{"compound": "Hf4AlC2N", "space_group": "P63mc", "method": "DFT-r2SCAN", "cell volume per atom [Å³ per atom]": 14}
{"compound": "Pd6Ag5Sn", "space_group": "Pmmm, No. 47", "method": "DFT-r2SCAN", "cell volume per atom [Å³ per atom]": 16}
{"compound": "Ti3GaC2 MAX phase", "method": "DFT-PBEsol", "cell volume per atom [Å³ per atom]": 12}
{"compound": "MgCd15Zn16Se32", "space_group": "I-4m2, No. 119", "method": "HSEsol", "cell volume per atom [Å³ per atom]": 25}
{"compound": "Gd3Al", "space_group": "Pm-3m", "method": "DFT-r2SCAN", "cell volume per atom [Å³ per atom]": 28}
{"compound": "NiSi2P3", "space_group": "Imm2, No. 44", "method": "DFT-r2SCAN", "cell volume per atom [Å³ per atom]": 17}
{"compound": "C15 LaRu2", "method": "DFT-r2SCAN", "cell volume per atom [Å³ per atom]": 19, "measured": "volume = 19.49 Å³/atom (diffraction)"}
{"compound": "scheelite-type HfSiO4", "space_group": "I41/a, No. 88", "method": "r2SCAN+rVV10", "cell volume per atom [Å³ per atom]": 10, "measured": "HfSiO4 (I41/amd): volume = 10.73 Å³/atom (diffraction)"}